Simulation summary

Calculations on Au2Br3Cl [No. 6] with HSE06+D3(BJ) yield a calculated band gap of 0.0 eV. With DFT-r2SCAN, we obtain for Li2InBS4 [No. 82] a volume of 19 Å3/atom. With MACE-MPA-0 (machine-learned potential), we obtain for Sr2HgO2Br2 [C2/m] a volume of 24 Å3/atom. Calculations on NbW2CN2 [No. 38] with LAK yield a near-Fermi-level density of states (DOS, window half-width ≈ 0.2 eV) of 0.344 states/eV per atom. With HSEsol+SOC, we obtain for Rh3Ga [No. 221] a near-Fermi-level density of states (DOS, window half-width ≈ 0.2 eV) of 0.595 states/eV per atom and a Fermi velocity averaged over the Fermi surface of 4.378 10⁵ m/s. Calculations on GeN [No. 58] with RS-DDH yield a calculated minimum vertical band gap of 2.201 eV. Calculations on LiHSe [Cc] (+1.6% uniaxial strain along [001], other dimensions held) with DFT-HSE06 yield a lowest optical phonon frequency at Γ (imaginary shown as negative) of 78.48 cm^-1. With DFT-HSE06, we obtain for CaSrMgMoO6 [No. 216] a calculated minimum vertical band gap of 3.561 eV. Calculations on Sr3Cu2Mg2P4 [No. 164] with PET-OMAD-S (machine-learned potential) yield a Voigt–Reuss–Hill shear modulus of 43.47 GPa, a VRH Young's modulus of 105.4 GPa, an elastic stiffness coefficient c11 of 129.6 GPa, an elastic stiffness coefficient c12 of 36.05 GPa, an elastic stiffness coefficient c13 of 32.70 GPa and an elastic stiffness coefficient c33 of 93.84 GPa. Calculations on Po3SeS5 [P1] with r2SCAN+D3(BJ) yield a ⟨dNN⟩ for S of 2.123 Å. With DFT-HSE06, we obtain for LaAlTe2 [No. 6] (uniaxial strain ε = -2.4% along [001]) a lattice constant a of 4.484 Å, a b of 4.435 Å, a unit cell dimension c of 6.169 Å, a crystal density of 6.058 g/cm^3, a mean nearest-neighbour (NN) spacing of 2.848 Å and a shortest Al nearest-neighbour distance of 2.657 Å. With DFT-PBEsol, we obtain for BaAgIBr2 [C2/m] a me* of 0.30 m_e. Calculations on WAl [No. 129] with DFT-PBEsol yield a θD^el of 423.0 K. With DFT-r2SCAN, we obtain for TaRuFe4 [No. 216] (remark: doubtful) a lowest optical phonon frequency at Γ (imaginary shown as negative) of 132.4 cm^-1. In the lab, unstrained PtTe (R-3m) shows a band gap of 0 eV (a metal, no gap). Calculations on PtTe [R-3m] (+1.6% biaxial strain in the (0001) plane, other dimensions held) with HSE06+D3(BJ) yield a calculated band gap of 0.0 eV. Calculations on CsLi2BiBr6 [No. 148] (+1% isotropic strain within the (10-10) plane) with r2SCAN+D4 (remark: without LO-TO splitting) yield a highest-frequency Γ mode without LO–TO splitting of 249 cm^-1. With PET-OMat-S (machine-learned potential), we obtain for WO3 (tungsten(VI) oxide) [No. 14] (+2.4% [001]/[010] shear strain) (remark: doubtful) a lowest optical phonon frequency at Γ (imaginary shown as negative) of -41.54 cm^-1. As measured, unstrained W2B (I4/mcm) has a volume of 12.26 Å³/atom (diffraction). Calculations on W2B (ditungsten boride) [No. 140] (-0.75% isotropic strain within the (110) plane) with OFR2 yield a volume of 12 Å3/atom. With PET-OMAD-S (machine-learned potential), we obtain for In4As3Sb [No. 160] (remark: without LO-TO splitting) a highest-frequency Γ mode without LO–TO splitting of 212 cm^-1. Calculations on SrCaAl2 [No. 38] with WC yield a near-Fermi-level density of states (DOS, window half-width ≈ 0.2 eV) of 0.553 states/eV per atom and a Fermi velocity averaged over the Fermi surface of 4.939 10⁵ m/s. Experiment gives RbScO2 (P63/mmc) a volume of 14.63 Å³/atom (diffraction). Calculations on RbScO2 [No. 122] with DFT-r2SCAN yield a volume of 19 Å3/atom. With DFT-PBEsol, we obtain for HgCdS2 [No. 8] an enthalpy of formation of -0.4 eV atom⁻¹. With DFT-HSE06, we obtain for Mg2CdZnS4 [No. 111] (remark: doubtful: it includes the strain energy of another functional's geometry) an E_mix (ref. Mg3ZnS4 and Cd3ZnS4, both P-43m) of 0.153 meV/atom. Calculations on CaPtGe [P63/mmc] with MACE-MPA-0 (machine-learned potential) yield a bulk modulus K of 65 GPa. Calculations on Mg3Cd3Se2Te4 [No. 156] (+1% isotropic strain within the (0001) plane) with MACE-MPA-0 (machine-learned potential) yield a volume of 34 Å3/atom. Calculations on L12 Pt3Ag [Pm-3m] (+2% uniaxial strain along [110], other dimensions held) with DFT-r2SCAN (remark: without LO-TO splitting) yield a highest-frequency Γ mode without LO–TO splitting of 192 cm^-1. Calculations on Cd5SeTe4 [R3m] (-1% biaxial strain in the (0001) plane) with PET-OMat-S (machine-learned potential) yield a lowest optical phonon frequency at Γ (imaginary shown as negative) of 20.62 cm^-1. With DFT-HSE06, we obtain for BaMgAsBr [P4/nmm] (+1% biaxial strain in the (110) plane) a volume of 30 Å3/atom. Calculations on CaScS2 [No. 194] with DFT-r2SCAN yield a ρ(300 K) of 30 uOhm cm. With vdW-DF3-opt1, we obtain for C3BrN [No. 11] (remark: doubtful: it relaxed to a cell whose proportions differ from the given one's by over 8%) a calculated band gap of 3.2 eV. Calculations on PbClI [P-1] with DFT (LDA) yield a volume of 33 Å3/atom. With r2SCAN+SOC, we obtain for Ti2Pt2Ni2InAl [No. 115] a volume of 15 Å3/atom.